Formula	Symmetry	Theory	Volume [Å³/atom]	experiment
Pd$_{16}$SbP$_{5}$	P$\bar{1}$, no. 2	r²SCAN	14.8	-
Ti8Zn2C3N3	P-3m1	r²SCAN	11.6	-
Rb$_{2}$KFeOF$_{5}$	I4mm, no. 107	r2SCAN+U	17.0	-
Y2ThRu3	P-3m1	r²SCAN	20.4	-
Mg2ZrAl	P4/mmm	r²SCAN	19.9	-
MgFe$_{3}$(P$_{2}$O$_{7}$)$_{2}$	P2$_{1}$/c, no. 14	r2SCAN+U	10.9	-
Y$_{3}$Pt$_{7}$Ag$_{2}$	R$\bar{3}$m, no. 166	r²SCAN	18.7	-
Tb$_{2}$Ru$_{2}$O$_{7}$	Fd$\bar{3}$m, no. 227	r²SCAN	12.0	-
BaPd$_{3}$In$_{2}$	Cmcm, no. 63	r²SCAN	23.4	-
LaAu$_{2}$In$_{2}$	P4/nmm, no. 129	r²SCAN	24.2	-
CeB2O4F	Pbca	r2SCAN+U	11.8	-
Li5Hg3	Cmmm	r²SCAN	17.5	-
Ca2NiRuGe2	P-4m2	r²SCAN	19.6	-
AgMoO2(PO4)	P21/c	r²SCAN	12.7	volume = 12.73 Å³/atom (diffraction)
HfTa$_{2}$Nb	Immm, no. 71	r²SCAN	18.9	-
CaCo$_{2}$PtSi$_{2}$	Imma, no. 74	r²SCAN	14.4	-